{"compound": "hexagonal Li3P", "space_group": "P63/mmc", "method": "GGA-PBEsol", "electron band mass [mₑ]": 0.29}
{"compound": "trigonal InAl2N3", "space_group": "P3m1", "method": "PBEsol0", "calculated E_gap [eV]": 3.03}
{"compound": "C15 SrRh2", "method": "GGA-PBEsol", "remark": "without LO-TO splitting", "highest Γ-point phonon frequency [cm^-1]": 225}
{"compound": "zinc-blende gallium arsenide", "space_group": "F-43m", "system": "at p = 1 GPa", "lab value": "GaAs (F-43m) at ambient pressure: volume = 22.59 Å³/atom (diffraction)", "method": "GGA-PBEsol", "mean atomic volume [A^3/atom]": 22.7}